Calculated properties

Task: estimate the GGA-PBEsol result for the magnesium lanthanum antimonide Mg$_{8}$LaSb$_{6}$ [R$\bar{3}$].
Answer: mean density of states in a window of roughly ±0.4 eV centred on E$_{F}$ 0.204 states/eV per atom, G$_{VRH}$ 19.71 GPa, Hill Young's modulus E$_{H}$ 51.54 GPa, elastic stiffness c11 70.32 GPa, elastic stiffness c12 40.94 GPa and elastic stiffness c13 27.51 GPa

Task: estimate the optPBE-vdW result for a (110) slab of In-Ni-Bi compound InNiBi [F$\bar{4}$3m] (4.5 Å slab).
Answer: calculated energy gap 0.00 eV

Q: What does r²SCAN give for a m-hafnium oxide(100) slab (10.0 Å slab)?
A: The electron affinity is 3.34 eV.
Experiment gives HfO2 (phase not stated) an electron affinity of 2.7 eV.

Task: estimate the r²SCAN result for neutral antisite In on the Se sublattice (3-fold site) in indium selenide In$_{5}$Se$_{8}$ [I$\bar{4}$m2] (26-atom supercell).
Answer: mean density of states in a window of roughly ±0.4 eV centred on E$_{F}$ 0.176 states/eV per atom

Task: estimate the SOGGA result for a Cd atom occupying a Cu lattice site in chalcopyrite copper indium sulfide [I$\bar{4}$2d] (Cd doping level: 25%).
Answer: calculated occupied-unoccupied gap 0.000 eV

Q: What does DD-PBE0 give for a P atom occupying an O lattice site (2-fold site) in α-vanadium pentoxide (P doping level: 5%)?
A: The calculated largest energy gap near the Fermi level is 0.866 eV, the calculated occupied-unoccupied gap is 0.000 eV, the net spin magnetisation per cell is 3 μ_B and the highest spin magnetic moment among all atomic sites is 0.714 μ_B.
Experiment gives undoped V2O5 (Pmmn) a band gap of 2.23 eV.

Q: What does r2SCAN-L give for a neutral Au vacancy (12-fold site) in Pt-Au-In compound PtAu$_{3}$In$_{2}$ [C2/m] (36-atom simulation cell, with respect to the elemental phases) (remark: doubtful: it includes the strain energy of another functional's geometry)?
A: The formation energy is -0.14 eV.

Task: estimate the GGA-PBEsol result for the zinc vanadium oxide Zn$_{2}$VO$_{4}$ [C2/m].
Answer: calculated energy gap 0.00 eV

Q: What does HSE06 give for a (001) slab of thallium iron bromide TlFeBr$_{4}$ [Pnna] (10.1 Å slab) (remark: not the ground state)?
A: The net spin moment is 0.83 μ_B/atom.

Task: estimate the r²SCAN result for a (100) slab of Ti-Ir compound Ti$_{2}$Ir [I4/mmm] (4.6 Å slab).
Answer: γ$_{surf}$ 2.95 J/m2

Q: What does r²SCAN give for a Si atom occupying a Sb lattice site (site 2 of 3) in Ga$_{4}$PSb$_{3}$ [R3m] (site fraction 1/12)?
A: The energy of substitution is 0.66 eV.

Task: estimate the GGA-PBEsol result for D022 NbPd$_{3}$.
Answer: unit-cell edge length a 3.877 Å and lattice constant c 7.968 Å
Experimentally, NbPd3 (I4/mmm) has a = 3.895, c = 7.913 Å (diffraction).

Task: estimate the GGA-PBEsol result for a Sb$_{4}$Se$_{3}$Te$_{3}$(010) slab [Immm] (9.1 Å slab).
Answer: γ$_{surf}$ 0.22 J/m2

Q: What does LDA give for a GeSiC(100) slab [I4$_{1}$md] (10.0 Å slab)?
A: The work function is 4.75 eV.

Task: estimate the HSE06 result for a neutral P vacancy in SrPd$_{2}$GeP [I4mm] (25-atom simulation cell, with respect to the elemental phases) (remark: doubtful: it includes the strain energy of another functional's geometry).
Answer: formation energy 1.90 eV

Task: estimate the HSE06 result for InAl2P2Sb [P3m1] (remark: doubtful).
Answer: calculated min. direct gap 0.333 eV

Q: What does PBEsol+DMFT give for Ti substituting for V (15-fold site) in V5Si3 [P63/mcm] (1 in 20)?
A: The largest screened d-shell local moment in the paramagnetic phase is 0.395 μ_B and the largest unscreened (instantaneous) d-shell local moment is 1.948 μ_B.

Task: estimate the HSE06 result for an Y$_{2}$TeSe(11$\bar{2}$0) slab [P6$_{3}$/mmc] (10.2 Å slab).
Answer: mean density of states in a window of roughly ±0.2 eV centred on E$_{F}$ 0.477 states/eV per atom

Task: estimate the r2SCANh result for the magnesium cadmium zinc oxide MgCdZnO$_{3}$ [C2/m].
Answer: calculated largest energy gap near the Fermi level 2.105 eV and calculated occupied-unoccupied gap 2.105 eV

Task: estimate the HISS result for the tantalum gallium aluminum carbide Ta$_{4}$GaAlC$_{2}$ [P$\bar{6}$m2].
Answer: mean density of states in a window of roughly ±0.2 eV centred on E$_{F}$ 0.272 states/eV per atom

Q: What does r²SCAN give for a Co atom occupying a Pd lattice site (10-fold site) in Ca-Pd compound CaPd$_{12}$ [P6/mmm] (site fraction 1/36)?
A: The energy of substitution is -0.15 eV.

Q: What does HSE06 give for a zinc-blende beryllium polonide(110) slab (8.2 Å slab)?
A: The valence band maximum below the vacuum level is 5.21 eV.

Q: What does HSE06 give for a (100) slab of tantalum ruthenium rhodium germanide TaRuRhGe [I$\bar{4}$m2] (8.0 Å slab) (remark: doubtful: it includes the strain energy of another functional's geometry)?
A: The γ$_{surf}$ is 2.69 J/m2.

Q: What does r²SCAN give for the Mg-Rh-Au compound Mg$_{8}$Rh$_{2}$Au [C2/m]?
A: The volume per atom is 18.0 Å^3/atom.

Task: estimate the r2SCAN+rVV10 result for the Zr-Ni-Ga compound Zr$_{4}$NiGa [I422].
Answer: mean density of states in a window of roughly ±0.4 eV centred on E$_{F}$ 1.054 states/eV per atom

Task: estimate the r²SCAN result for a (11$\bar{2}$0) slab of Co-Ni-Cu compound Co$_{4}$NiCu$_{2}$ [R3m] (6.1 Å slab).
Answer: work function 4.44 eV

Task: estimate the GGA-PBEsol result for a (100) slab of indium gallium phosphide InGa$_{4}$P$_{5}$ [I$\bar{4}$m2] (3.9 Å slab).
Answer: calculated min. direct gap 1.597 eV

Task: estimate the r2SCAN+rVV10 result for the Fe-Ga compound FeGa$_{5}$ [I4/mcm].
Answer: mean density of states in a window of roughly ±0.4 eV centred on E$_{F}$ 0.390 states/eV per atom, spin polarization near E$_{F}$ -36.18 % and highest spin magnetic moment among all atomic sites 1.794 μ_B

Q: What does r²SCAN give for a (11$\bar{2}$0) slab of Ag-Cu-Al compound Ag$_{4}$Cu$_{3}$Al [R3m] (4.2 Å slab)?
A: The γ$_{surf}$ is 1.22 J/m2.

Q: What does GGA-PBEsol give for Zn substituting for Al (next to 3 P and 1 Sb) in Ga3AlP3Sb [P3m1] (1 in 6)?
A: The calculated occupied-unoccupied gap is 0.000 eV.

Q: What does WC give for Sb substituting for Bi in BiTaO4 [Pnc2] (1 in 4)?
A: The calculated largest energy gap near the Fermi level is 2.876 eV and the calculated occupied-unoccupied gap is 2.876 eV.
In experiments on undoped BiTaO4 (phase not stated), the band gap is 2.7 eV.

Task: estimate the r²SCAN result for Ni substituting for Co in CoPt9Pd2 [P4/mmm] (1 in 4) (remark: not the ground state).
Answer: mean density of states in a window of roughly ±0.4 eV centred on E$_{F}$ 1.228 states/eV per atom, spin polarization near E$_{F}$ -12.09 % and highest spin magnetic moment among all atomic sites 2.330 μ_B